DFT results

When the (11-20) face of H-phase Ti2CS (thickness t = 7.9 Å) is calculated with DFT (r2SCAN), the E_vac − EF is 3.81 eV.
We ran optB88-vdW on the (001) face of dicalcium cuprate (Immm, No. 71) (thickness t = 6.0 Å) and found that its E_vac − EF is 2.79 eV.
When the (010) surface of GaAl3 (C2/m) (8.8 Å film) is calculated with DFT (PBE), the E_vac − EF is 3.92 eV.
When the (110) face of TiGeSi (F222, No. 22) (thickness t = 4.3 Å) is calculated with DFT (PBEsol), the E_vac − EF is 3.90 eV.
When a substitutional P impurity at the Te site (PTe) (next to 2 Bi and 1 Sb) in a sheet of BiSbSTe2 (12.5% P doping) is calculated with hybrid DFT (HSE06) (remark: doubtful), the E_vac − EF is 5.34 eV.
We ran DFT (PBEsol) on the (100) face of TaW (Cmmm, No. 65) (thickness t = 11.1 Å) and found that its E_vac − EF is 4.14 eV.
We ran DFT (PBEsol) on the (111) face of AuCd3 (Pm-3m, No. 221) (thickness t = 4.9 Å) and found that its E_vac − EF is 4.19 eV.
We ran DFT-LDA on a sheet of TaS2 (R-3m) (3 layers) and found that its E_vac − EF is 5.34 eV. As measured, TaS2 (P63/mmc) has a work function of 5.6 eV.
When the (100) face of Hf2CN (C2/m, No. 12) (thickness t = 4.9 Å) is calculated with DFT (PBE), the E_vac − EF is 3.52 eV.
We ran DFT (PBEsol) on the (100) face of manganese monoarsenide (Pnma, No. 62) (thickness t = 5.4 Å) and found that its E_vac − EF is 4.70 eV.
When a two-dimensional structure of 2H graphite (carbon) (2-layer) is calculated with r2SCAN+rVV10, the E_vac − EF is 4.33 eV. Experiment gives C (graphene monolayer on H-terminated SiC, P63/mmc) a work function of 4.79 eV (monolayer, film, frequency-modulated Kelvin probe force microscopy).
When the (11-20) face of TiWN (P3m1, No. 156) (thickness t = 7.5 Å) is calculated with revPBE, the E_vac − EF is 3.47 eV.
When neutral antisite Nb on the Hf sublattice (NbHf) in a sheet of HfNbS4 (+1% in-plane biaxial strain, 36-atom supercell) is calculated with DFT (PBEsol), the E_vac − EF is 5.52 eV.
We ran DFT (PBE) on the (010) face of ZrWGe2Si2 (Amm2, No. 38) (thickness t = 9.5 Å) and found that its E_vac − EF is 3.90 eV.
When the (100) face of TiTaGe2Si2 (C2, No. 5) (thickness t = 10.6 Å) is calculated with DFT (PBEsol), the E_vac − EF is 4.36 eV.
When the (0001) face of omega-zirconium (P6/mmm, No. 191) (thickness t = 5.2 Å) is calculated with DFT (r2SCAN), the E_vac − EF is 3.74 eV. In the lab, Zr (P63/mmc) shows a work function of 3.93 eV (photoelectric).